CsCl-type RhTi by GGA-PBEsol -> formation energy per atom -0.72 eV per atom; vs measured: RhTi (phase not stated): formation enthalpy = -143 kJ/mol (calorimetry at 1400 K, high-temperature mixing calorimetry)
Sr2HfRuO6 [C2/m] by GGA-PBE (remark: doubtful: it includes the strain energy of another functional's geometry) -> formation energy per atom -2.60 eV per atom
BiSeBr [Pnma] by PBE+D3 (remark: doubtful: it relaxed to a cell whose proportions differ from the given one's by over 8%) -> formation energy per atom -0.66 eV per atom
Rh₂Cu₃Al₃ intermetallic [P-6m2] by MACE-MPA-0 (machine-learned potential) -> formation energy per atom -0.39 eV per atom
KCuIn intermetallic [F-43m] by GGA-PBE -> formation energy per atom 0.33 eV per atom
copper fluoride (CuF₂) [Pbca] by SevenNet-l3i5 (machine-learned potential) (remark: not the ground state; doubtful: it includes the strain energy of another functional's geometry) -> formation energy per atom -1.53 eV per atom; vs measured: CuF2 (P21/c): formation enthalpy = -542.7 kJ/mol (298 K)
SrInBi [P63/mmc] by GGA-PBE -> formation energy per atom -0.46 eV per atom
Sn2SSe3 [P-3m1], P-3m1 order with 25% unlike pairs by LDA -> formation energy per atom -0.35 eV per atom
ZrSi2N4 [Cc] by GGA-PBEsol (remark: doubtful: it includes the strain energy of another functional's geometry) -> formation energy per atom -1.22 eV per atom
mercury bromide (HgBr) [Fm-3m] by rSCAN (remark: doubtful: it includes the strain energy of another functional's geometry) -> formation energy per atom -0.29 eV per atom; vs measured: Hg2Br2 (I4/mmm): formation enthalpy = -206.9 kJ/mol (compiled standard thermodynamic table)
ordered BaI₀.₂₅Cl₁.₇₅ [Pm] by PBE+D3(BJ) -> formation energy per atom -2.68 eV per atom
Co2NiSi6 [P-3m1] by GGA-PBEsol (remark: doubtful: it includes the strain energy of another functional's geometry) -> formation energy per atom -0.53 eV per atom
silver copper oxide (AgCu₃O₂) [R-3m] by MACE-MPA-0 (machine-learned potential) -> formation energy per atom -0.44 eV per atom
tantalum hafnium nitride (TaHf₂N₃) [Cm] by revTPSS (remark: doubtful: it includes the strain energy of another functional's geometry) -> formation energy per atom -1.36 eV per atom
1T-TiSe₂ [P-3m1] by MACE-MPA-0 (machine-learned potential) (remark: doubtful: it includes the strain energy of another functional's geometry) -> formation energy per atom -1.09 eV per atom
V13MnCo12 [R-3m] by GGA-PBE -> formation energy per atom -0.17 eV per atom
scandium indium gallium nitride (Sc₃In₂GaN₆) [P3m1] by PET-OMAD-S (machine-learned potential) -> formation energy per atom -1.00 eV per atom
lanthanum iron aluminum oxide (La₂FeAlO₆) [R-3] by r²SCAN+rVV10 (remark: doubtful: it includes the strain energy of another functional's geometry) -> formation energy per atom -3.16 eV per atom
Rb2TaNbO6 [Fm-3m] by MACE-MPA-0 (machine-learned potential) -> formation energy per atom -2.61 eV per atom
potassium sodium manganese oxide (KNaMn₂O₃) [P2₁2₁2₁] by PBE+U -> formation energy per atom -1.77 eV per atom
ordered Hf₀.₅Ti₀.₅SiO₄ [I-4m2] by SevenNet-0+D3(BJ) (machine-learned potential) -> formation energy per atom -3.07 eV per atom
delta-MoN [P6₃mc] by GGA-PBEsol -> formation energy per atom -0.64 eV per atom; vs measured: MoN (phase not stated): formation enthalpy = -17 kcal/mol
ordered Sn₀.₅Ge₀.₅ [P3m1] by MS2 (remark: doubtful: it includes the strain energy of another functional's geometry) -> formation energy per atom 0.08 eV per atom
titanium molybdenum nitride (TiMoN₂) [Pmm2] by LDA -> formation energy per atom -1.52 eV per atom